crystal & space group & system & theory & remark & result & measured \\
\hline
Ti3Sn7O20 (titanium tin oxide) & Cmmm & - & DFT (r2SCAN) & - & compression modulus 216 GPa & - \\
Co7NiSi16 (cobalt nickel silicide) & Fm-3m & (111) surface plane & DFT (r2SCAN) & on the second side of (111), O next to Si, H to Co and Si & r2SCAN final-state (FS) energy of H2O split into neighbouring adsorbates -1.20 eV & - \\
Zr3Co8Al intermetallic & R3m & - & DFT (r2SCAN) & - & E_f -0.25 eV atom⁻¹ & - \\
Sc2SbS & Pnma & (013) surface plane & DFT (r2SCAN) & - & ΔE_ads of undissociated NH3 at the r²SCAN level -1.18 eV & - \\
Sr2Rh2Zn intermetallic & Immm & - & DFT (r2SCAN) & - & shear elastic modulus 26 GPa; E-modulus 70 GPa & - \\
Pt3Ge2 (platinum germanide) & Pnma & - & DFT (r2SCAN) & −0.17 eV on another face & H adsorption energy (r2SCAN) -0.40 eV & - \\
Sc10Te19 (scandium telluride) & P42/n & - & r2SCAN+rVV10 & - & mass density 6.28 g/cm³; energy relative to competing phases 152 meV atom⁻¹; cohesive energy (E_coh) 4.18 eV atom⁻¹; density of states at the Fermi level 0.25 per eV per atom & - \\
HfRuGe2 (hafnium ruthenium germanide) & Pbam & - & DFT (r2SCAN) & - & total magnetic moment per atom 0.00 Bohr magnetons per atom & - \\
BaPd5Si2 & Immm & (001) surface & DFT (r2SCAN) & - & ΔE_ads of undissociated H2S at the r²SCAN level -0.82 eV & - \\
Zn3TeS2 & Cc & - & DFT (r2SCAN) & - & theoretical band gap 2.05 eV & - \\
antiperovskite Ni3CdN & - & - & DFT (r2SCAN) & - & theoretical band gap 0.00 eV & - \\
MgZn3O4 (magnesium zinc oxide) & Cm & - & r2SCAN+rVV10 & - & total magnetic moment per atom 0.00 Bohr magnetons per atom & - \\
AgBSe2 & I-42d & - & DFT (r2SCAN) & - & theoretical band gap 2.12 eV & - \\
V2SiO7 & Pa-3 & - & DFT (r2SCAN) & - & E_f -2.58 eV atom⁻¹ & - \\
ZrO2 & P42/nmc & - & DFT (r2SCAN) & - & average volume per atom 11.3 Å^3/atom & volume = 11.16 Å³/atom (diffraction) \\
Y4TeSe3 & P63/mmc & - & DFT (r2SCAN) & - & average volume per atom 25.2 Å^3/atom & - \\
Ce2SiBr2 & R-3m & - & hybrid DFT (HSE06) & - & theoretical minimum vertical gap between the valence and conduction bands 0.71 eV & - \\
InAlO2 & R-3m & interstitial F & DFT (r2SCAN) & with one O atom pushed out of its site, may include the filling of a band, with the framework broken & E_bind (single F interstitial) 1.20 eV & - \\
Bi3AsTe6 & R3m & (11-20) surface plane & r2SCAN+rVV10 & - & surface energy γ 0.50 J/m² & - \\
ScZr2Ni2 & C2/m & - & DFT (r2SCAN) & - & total magnetic moment per atom 0.00 Bohr magnetons per atom & - \\
BaF2 (barium fluoride) & P63/mmc & - & DFT (r2SCAN) & - & total magnetic moment per atom 0.00 Bohr magnetons per atom & - \\
Mg4ZrN4 (magnesium zirconium nitride) & P-1 & (010) surface plane & DFT (r2SCAN) & - & surface energy γ 1.46 J/m² & - \\
MoSb2Se & P21/c & - & DFT (r2SCAN) & - & mass density 6.84 g/cm³; energy relative to competing phases -34 meV atom⁻¹; cohesive energy (E_coh) 3.63 eV atom⁻¹; density of states at the Fermi level 0.22 per eV per atom & - \\
Zn4Te3Se & P-43m & (110) surface & r2SCAN+rVV10 & - & surface energy γ 0.44 J/m² & - \\
Ho4Ni3Zn intermetallic & Pmm2 & (001) surface plane & the study of adsorption in the RPA (on RPBE's orbitals and structures) & - & ΔE_RPA(top − best non-top site) for CO 0.23 eV & - \\
ScInTe2 (scandium indium telluride) & R-3m & (10-14) surface plane & DFT (r2SCAN) & - & WF 3.58 eV & - \\
CoIn3Al8Sb12 & P1 & (011) surface & r2SCAN+rVV10 & - & surface energy γ 0.79 J/m² & - \\
AgCdInS3 (silver cadmium indium sulfide) & I-42d & - & hybrid DFT (HSE06) & - & theoretical minimum vertical gap between the valence and conduction bands 1.61 eV & - \\
Nd3HoO6 (neodymium holmium oxide) & R-3 & - & DFT (r2SCAN) & 4f moments left out & total magnetic moment per atom 0.00 Bohr magnetons per atom & - \\
Sb4Te2Se & R-3m & neutral Se vacancy & r2SCAN+rVV10 & - & M_tot(with vacancy) − M_tot(pristine) 0.00 μB & - \\
brownmillerite Ca2Al2O5 & - & - & r2SCAN+rVV10 & or more & m_h* along the heaviest direction 50 m0 & - \\
CuScSe2 (copper scandium selenide) & C2/m & - & r2SCAN+rVV10 & - & E_f -1.29 eV atom⁻¹ & - \\